r²SCAN gives CaC$_2$-II (remark: without LO-TO splitting) a highest phonon wavenumber at q = 0 (without LO–TO splitting) of 1925 cm⁻¹. In the lab, it shows a highest zone-centre phonon of 1874 cm⁻¹ (powder, Raman).

PBEsol predicts that AuScZn$_2$ (Fm$\bar{3}$m, no. 225) (remark: without LO-TO splitting) has a highest phonon wavenumber at q = 0 (without LO–TO splitting) of 250 cm⁻¹.

SevenNet-l3i5+D3(BJ) (machine-learned potential) predicts that LaYNb$_2$O$_8$ (I$\bar{4}$, no. 82) (remark: without LO-TO splitting) has a highest phonon wavenumber at q = 0 (without LO–TO splitting) of 773 cm⁻¹.

PET-OMat-S+D3(BJ) (machine-learned potential) predicts that 3R-MoS$_2$ (R3m, no. 160) (+3.6% uniaxial strain along [11-20], other dimensions held) (remark: without LO-TO splitting) has a highest phonon wavenumber at q = 0 (without LO–TO splitting) of 446 cm⁻¹. Experiment gives unstrained MoS2 (P63/mmc) a highest zone-centre phonon of 470 cm⁻¹ (300 K, infrared reflectivity).

LDA gives ordered AlAs$_{0.5}$Sb$_{0.5}$ (P4/mmm, no. 123) (remark: without LO-TO splitting) a highest phonon wavenumber at q = 0 (without LO–TO splitting) of 273 cm⁻¹.

PBEsol predicts that SrCaZr$_2$O$_6$ (Fm$\bar{3}$m, no. 225) (remark: without LO-TO splitting) has a highest phonon wavenumber at q = 0 (without LO–TO splitting) of 867 cm⁻¹.

PET-OMAD-S (machine-learned potential) predicts that orthorhombic BaPbO$_3$ (+1% uniaxial strain along [100], other dimensions held) (remark: without LO-TO splitting) has a highest phonon wavenumber at q = 0 (without LO–TO splitting) of 565 cm⁻¹.

PET-MAD-S 1.6 (machine-learned potential) gives ordered Sc$_{0.8}$Al$_{0.2}$N (R$\bar{3}$m, no. 166) (remark: without LO-TO splitting) a highest phonon wavenumber at q = 0 (without LO–TO splitting) of 719 cm⁻¹.

PET-OMAD-S+D3(BJ) (machine-learned potential) gives CuCaP (P$\bar{6}$2m, no. 189) (remark: without LO-TO splitting) a highest phonon wavenumber at q = 0 (without LO–TO splitting) of 358 cm⁻¹.

EAM (force field) predicts that fluorite-type Al$_2$Cu (remark: without LO-TO splitting) has a highest phonon wavenumber at q = 0 (without LO–TO splitting) of 234 cm⁻¹.

PBEsol gives CoSe (P6$_3$/mmc, no. 194) (at 6 GPa) (remark: without LO-TO splitting) a highest phonon wavenumber at q = 0 (without LO–TO splitting) of 277 cm⁻¹.

SevenNet-l3i5 (machine-learned potential) predicts that Sr2HfSnO6 (P4/m) (remark: without LO-TO splitting) has a highest phonon wavenumber at q = 0 (without LO–TO splitting) of 745 cm⁻¹.

GFN1-xTB (tight binding) gives MoNbS$_4$ (P$\bar{6}$m2, no. 187) (+2.4% biaxial strain in the (0001) plane) (remark: without LO-TO splitting) a highest phonon wavenumber at q = 0 (without LO–TO splitting) of 385 cm⁻¹.

PBE gives rock-salt SrTe (Fm-3m) (-0.8% biaxial strain in the (001) plane) (remark: without LO-TO splitting) a highest phonon wavenumber at q = 0 (without LO–TO splitting) of 121 cm⁻¹.

MACE-MPA-0 (machine-learned potential) gives ordered KBr$_{0.75}$Cl$_{0.25}$ (Im$\bar{3}$m, no. 229) (remark: without LO-TO splitting) a highest phonon wavenumber at q = 0 (without LO–TO splitting) of 118 cm⁻¹.

PBE gives HfNbC2 (P4/mmm) (+1.6% biaxial strain in the (100) plane) (remark: without LO-TO splitting) a highest phonon wavenumber at q = 0 (without LO–TO splitting) of 575 cm⁻¹.

SevenNet-l3i5 (machine-learned potential) predicts that InGaO3 (R3c) (+0.8% uniaxial strain along [11-20]) (remark: without LO-TO splitting) has a highest phonon wavenumber at q = 0 (without LO–TO splitting) of 601 cm⁻¹.

PBE predicts that gamma-AgI (remark: without LO-TO splitting) has a highest phonon wavenumber at q = 0 (without LO–TO splitting) of 90 cm⁻¹. Experimentally, AgI (P63mc) has a highest zone-centre phonon of 112 cm⁻¹ (nanostructure, Raman scattering).

PET-OMAD-S (machine-learned potential) gives LaRu$_3$SiSb (P$\bar{6}$m2, no. 187) (remark: without LO-TO splitting) a highest phonon wavenumber at q = 0 (without LO–TO splitting) of 385 cm⁻¹.

r2SCAN+D3(BJ) gives MoSnSi (P3$_2$12, no. 153) (-3% biaxial strain in the (0001) plane) (remark: without LO-TO splitting) a highest phonon wavenumber at q = 0 (without LO–TO splitting) of 355 cm⁻¹.

PBEsol predicts that antiperovskite Ca$_3$SnO (-0.75% biaxial strain in the (001) plane) (remark: without LO-TO splitting) has a highest phonon wavenumber at q = 0 (without LO–TO splitting) of 320 cm⁻¹.

PET-OMat-S (machine-learned potential) gives Ag$_3$Bi$_2$PS$_6$ (P$\bar{3}$m1, no. 164) (remark: without LO-TO splitting) a highest phonon wavenumber at q = 0 (without LO–TO splitting) of 261 cm⁻¹.

rigid-ion Morse (force field) predicts that ordered Sn$_{0.5}$Si$_{0.5}$O$_2$ (P$\bar{6}$m2, no. 187) (remark: without LO-TO splitting) has a highest phonon wavenumber at q = 0 (without LO–TO splitting) of 1046 cm⁻¹.

PBE gives InAlPSb (P3m1) (on the lattice of GaAlPSb) (remark: without LO-TO splitting) a highest phonon wavenumber at q = 0 (without LO–TO splitting) of 382 cm⁻¹.